DFT results

Task: estimate the r2SCAN+SOC result for Nb substituting for Hf in HfTa5N6 (P-3m1) (1 in 4).
Answer: mean density of states in a window of roughly ±0.4 eV centred on E_F 0.264 states/eV per atom

Measurements on CuInS2 (I-42d) find a formation enthalpy of -222 kJ/mol, or -0.574 eV per atom (give or take 0.034, from 902 to 1,110 K, by Knudsen-cell mass spectrometry).
Task: estimate the AM05 result for chalcopyrite CuInS2 (I-42d) (remark: doubtful: it includes the strain energy of another functional's geometry).
Answer: formation energy per atom -0.45 eV atom⁻¹

Q: What does r2SCAN meta-GGA give for a neutral vacancy on the silicon sublattice (site 4 of 5) in Sn7Si5 (No. 6) (24-atom host supercell)?
A: The average outward displacement of the defect's nearest neighbors is -0.280 angstrom and the largest displacement magnitude among host-lattice atoms is 0.432 angstrom.

Q: What does DFT (PBEsol) give for La2C2N4ClF (Pm)?
A: The average ε_∞ is 4.538 and the direction-averaged n(0) is 2.130.

Task: estimate the PBEsol+SOC result for a (001)-oriented film of Fe4Zn3 (parent-cubic {100} orientation, thickness of about 10 Å, with replacement of the outermost zinc by mercury).
Answer: net spin moment 1.29 μB/atom

As measured, MgGeN2 (Pna21) has a band gap of 4.28 eV (film, optical transmittance).
Q: What does B3LYP give for orthorhombic MgGeN2 (No. 33)?
A: The theoretical widest gap in the density of states around E_F is 4.452 eV and the theoretical energy of the lowest unoccupied state relative to the highest occupied state is 4.452 eV.

Task: estimate the vdW-DF2 result for a (110)-oriented surface of Sc5Co4Pd (No. 123) (6.5 Å slab) (remark: doubtful: it includes the strain energy of another functional's geometry).
Answer: specific surface energy 1.49 J m-2

Q: What does PET-OMat-S (machine-learned potential) give for MoWB (No. 127)?
A: The average volume per atom is 12.3 Å³ per atom.

Q: What does rVV10 give for a freestanding sheet of Ti2Sn3S6Se4 (No. 12) (2-layer slab)?
A: The cleavage energy E_cl is 0.37 J m-2.

Task: estimate the HSE06 hybrid DFT result for Nb substituting for Ti in TiRuPtAl (P4mm) (1 in 8).
Answer: mean density of states in a window of roughly ±0.4 eV centred on E_F 0.361 states/eV per atom

Q: What does MACE-MPA-0 (machine-learned potential) give for Tl4ZrTe4 (No. 12) (remark: doubtful: it relaxed to a cell whose proportions differ from the given one's by over 8%)?
A: The lowest zone-centre optic mode frequency (negative when imaginary) is 20.55 cm^-1.

Task: estimate the r2SCAN+rVV10 result for a neutral vacancy on the chromium sublattice (site 1 of 3) in Ti3Cr3CN5 (No. 156) (supercell size: 48 atoms, reference: pure elements) (remark: not the ground state).
Answer: formation energy E_f 3.64 eV

Q: What does GW (G0W0@HSE06) give for substitutional germanium on the nitrogen site (6-fold site) in wurtsalt ZnZrN2 (substitution level 1/18) (remark: doubtful)?
A: The theoretical widest gap in the density of states around E_F is 0.963 eV.

Q: What does SevenNet-0 (machine-learned potential) give for substitutional tin on the indium site in InGa2N3 (No. 31) (substitution level 1/4)?
A: The ΔE_sub is 0.14 eV.

Task: estimate the r2SCAN meta-GGA result for LaRhIn (No. 189).
Answer: average volume per atom 23.2 Å³ per atom

In experiments on CdSnSCl2 (orthorhombic), the band gap is 2.87 eV.
Task: estimate the GW (G0W0@r2SCAN) result for CdSnSCl2 (No. 63).
Answer: theoretical electronic band gap 3.79 eV

Q: What does TPSS give for a (010)-oriented surface of InAl2Sb3 (No. 44) (20.0 Å slab)?
A: The ionization potential is 4.72 eV.

Task: estimate the r2SCAN meta-GGA result for a neutral vacancy on the hydrogen sublattice in HInO2 (No. 198) (supercell size: 64 atoms, reference: pure elements).
Answer: formation energy E_f 2.62 eV

Task: estimate the DFT-LDA result for Cs2InF5 (No. 123).
Answer: theoretical widest gap in the density of states around E_F 4.959 eV and theoretical energy of the lowest unoccupied state relative to the highest occupied state 4.959 eV

Experiment gives undoped MnO (Fm-3m) a band gap of 3.6 eV.
Q: What does DFT-LDA give for a neutral vacancy on the oxygen sublattice in MnO (No. 166) (biaxial ε_∥ = -3.6% on (0001), 28 atoms/cell)?
A: The theoretical widest gap in the density of states around E_F is 0.436 eV and the theoretical energy of the lowest unoccupied state relative to the highest occupied state is 0.436 eV.

Q: What does HSE06 hybrid DFT give for a (110)-oriented film of ScCuSe2 (slab thickness of about 11 Å, indexed in the ordered cell, Se atoms nearest the surface replaced with S)?
A: The ionization potential is 5.68 eV.

Task: estimate the DFT-LDA result for a neutral vacancy on the zirconium sublattice in Zr2Ge3SiN8 (No. 44) (28-atom host supercell).
Answer: theoretical widest gap in the density of states around E_F 0.286 eV and theoretical energy of the lowest unoccupied state relative to the highest occupied state 0.000 eV

Task: estimate the r2SCAN+SOC result for substitutional vanadium on the iridium site (site 2 of 2) in TaIr (No. 51) (8.33% V doping).
Answer: mean density of states in a window of roughly ±0.4 eV centred on E_F 0.718 states/eV per atom

Q: What does r2SCAN meta-GGA give for Pb substituting for Ga (site 1 of 4) in InGa4BP6 (P1) (1 in 8)?
A: The length of lattice vector a is 3.935 angstrom, the cell parameter along the b axis is 6.590 angstrom, the c is 10.20 angstrom, the mean dopant–neighbour distance over the 4 closest atoms is 2.671 angstrom and the relative change in volume per atom is 4.578 %.